DFT results

formula; space group; case; method; result; measured
Pt3As2Se9; P31m; -; r2SCAN+D4; mean atomic volume 25.6 Å³ per atom; -
cubic Al₁₆SiSb₁₅; I4̄3m, #217; -; r2SCAN meta-GGA; "αV/3 at 300 K (r2SCAN, full QHA) 4.8 ppm/K; fraction of the positive contribution to thermal expansion canceled by modes with negative Grüneisen parameters at 300 K (r2SCAN) 25 %"; -
orthorhombic VCuLi₂Se₂S₂; Pmm2, #25; -; r2SCAN meta-GGA; "ρ_calc 3.07 g/cm^3; ΔE vs. competing phases 31 meV/atom; atomization energy per atom 3.83 eV per atom"; -
rhombohedral MoBO₃; R3̄c, #167; -; HSE06 hybrid DFT; theoretical minimum direct band gap 3.32 eV; -
monoclinic Al₆Ga₂Sc₃Ge; C2/m, #12; (100) facet; r2SCAN meta-GGA; surface energy σ 1.10 J m⁻²; -
orthorhombic Sc₄Si₃Se; Cmcm, #63; -; r2SCAN meta-GGA; formation energy from the elements -1.12 eV per atom; -
monoclinic TiMnBi₂O₆; P2₁, #4; -; r2SCAN meta-GGA; "ρ_calc 7.10 g/cm^3; ΔE vs. competing phases 54 meV/atom; atomization energy per atom 4.98 eV per atom"; -
orthorhombic dilithium oxide (Li₂O); Pnma, #62; -; r2SCAN meta-GGA; theoretical energy gap 6.58 eV; Li2O (Fm-3m): band gap 8.0 eV (single crystal)
tetragonal SnNb₂Hf; P4₂/mmc, #131; -; DFT (PBEsol); "shear modulus of elasticity 37 GPa; elastic modulus (E) 102 GPa"; -
orthorhombic actinium sesquioxide (Ac₂O₃); Pnma, #62; (101) facet; r2SCAN meta-GGA; surface energy σ 0.87 J m⁻²; -
LiBi3Te2; R-3m; -; r2SCAN+rVV10; "−ε′/ε″ (350 nm) 0.94; reflectivity at 350 nm 67 %; variation of reflectance R with polarisation at 350 nm 6 points"; -
PdF2-type nickelous fluoride; -; (111) facet; r2SCAN meta-GGA; surface energy σ 0.74 J m⁻²; -
monoclinic Pt₂LaCa₇; C2/m, #12; -; r2SCAN meta-GGA; "ρ_calc 3.59 g/cm^3; ΔE vs. competing phases 40 meV/atom; atomization energy per atom 3.48 eV per atom; N(EF) 0.83 per eV per atom"; -
rhombohedral Pd₇Mg₅Li₁₇Ge₇Te₄; R3m, #160; -; r2SCAN+rVV10; "shear modulus of elasticity 29 GPa; elastic modulus (E) 74 GPa"; -
monoclinic HfGeTe₄; Cm, #8; -; HSE06 hybrid DFT; theoretical energy gap 0.97 eV; HfGeTe4 (Cmc21): optical gap 0.6 eV (assuming an indirect gap, at room temperature, from a Tauc plot of absorption)
trigonal Sc₃Bi₂Ca₃Se₄; P3̄m1, #164; gap: HSE06, wavelength: 248, period: 100, width: 30, height: 150; Meep, on r2SCAN; "polarization extinction ratio (PER) of the wire grid at 248 nm 32.7 dB; transmission of the wire grid at 248 nm 44 %"; -